Simulation summary

## Ba2RuH6 (Fm-3m)
TPSSh results
calculated energy band gap: 2.9 eV

## ordered Hg0.75Zn0.25Se (R3m), -1% (11-20) biaxial strain
DFT (PBEsol) results
lowest zone-centre optic mode frequency (negative when imaginary): 18.32 cm^-1

## TiSiC2 (R3m)
HSE06 hybrid DFT results
cell volume per atom: 12 A^3/atom

## CdHg2Se2Te (Imm2)
DFT (PBEsol) results
remark: without LO-TO splitting
maximum zone-center phonon frequency (no LO-TO splitting): 179 cm^-1

## SrPd2In (P6_3/mmc), -0.5% [11-20] uniaxial strain
DFT (PBEsol) results
cell volume per atom: 23 A^3/atom

## Ta2Se (P4/nmm), +1.6% uniaxial strain along [100]
r2SCAN+D3(BJ) results
mean density of states in a window of roughly ±0.2 eV centred on E_F: 0.571 states/eV per atom
E(ε) − E(0): 2.866 meV per atom
longitudinal stress in uniaxial tension (+) or compression (−): 3.055 GPa

## Zr2GaAl3 (R-3m)
DFT (PBEsol) results
compression modulus: 121 GPa

## nitrogen (N) (P6_3/mmc)
rev-vdW-DF2 results
calculated lowest direct band-gap energy E_dir: 7.080 eV
experiment: N2 (Pa-3): optical gap 8.5 eV (film, 6 K, VUV absorption)